Calculated properties

Formula & Symmetry & Method & Remark & Volume per atom [A^3/atom] & observed \\
\hline
TiTaNbSi6 & P2 & DFT (r2SCAN) & - & 14.3 & - \\
MgMn6Sn5Ge & P6mm & DFT (r2SCAN) & - & 18.7 & - \\
LiAg3Mg2C4O12 & P1 & DFT (PBEsol) & - & 10.7 & - \\
OsPtO$_{4}$ & Cmmm & RPBE & - & 11.4 & - \\
Pb$_{3}$SSe$_{2}$ & Immm & SevenNet-0 (machine-learned potential) & - & 29.1 & - \\
ScCdInC2 & P-4m2 & DFT (PBEsol) & - & 16.6 & - \\
Pd3Ni & C2/c & MACE-MPA-0 (machine-learned potential) & - & 14.4 & - \\
Ni3In2Bi2 & C2/m & PET-OMat-S (machine-learned potential) & - & 19.6 & - \\
FeNi3Si2 & Amm2 & DFT (PBEsol) & - & 10.5 & - \\
Mg$_{2}$GeSnN$_{4}$ & Pc & DFT (PBE) & - & 13.2 & - \\
sellaite (MgF$_{2}$) & - & DFT (LDA) & - & 10.7 & volume = 10.87 Å³/atom (diffraction) \\
InGa2As3 & I-4m2 & DFT (PBE) & - & 25.7 & - \\
zinc blende AlP & - & WC & - & 20.5 & - \\
CuPt-ordered In$_{2}$PAs & - & PET-OMAD-S (machine-learned potential) & - & 26.8 & - \\
SnSi$_{7}$ & Cm & PET-OMat-S (machine-learned potential) & - & 22.1 & - \\
Rb$_{4}$MoSe$_{2}$S$_{2}$ & Cmm2 & PET-OMat-S (machine-learned potential) & - & 36.4 & - \\
rock-salt TiC & Fm-3m & WC & - & 9.9 & volume = 10.13 Å³/atom (diffraction) \\
In5P3Sb2 & Imm2 & DFT (PBEsol) & - & 28.7 & - \\
In3NPAs & P3m1 & MACE-MPA-0 (machine-learned potential) & - & 23.6 & - \\
NbTiC$_{2}$ & P4/mmm & MACE-MPA-0 (machine-learned potential) & - & 10.8 & - \\
Ge$_{3}$C$_{2}$ & Cm & GFN1-xTB (tight binding) & doubtful: it relaxed to a cell whose proportions differ from the given one's by over 8% & 14.6 & - \\
Zr3Ga2 & P4/mbm & DFT (PBEsol) & - & 19.4 & volume = 19.94 Å³/atom (diffraction) \\
Ag & Fm-3m & SCC-DFTB (tight binding) & - & 19.3 & volume = 16.87 Å³/atom (diffraction) \\
LiAuI$_{4}$ & P2$_{1}$/c & MACE-MPA-0+D3(BJ) (machine-learned potential) & - & 32.2 & volume = 33.09 Å³/atom (diffraction) \\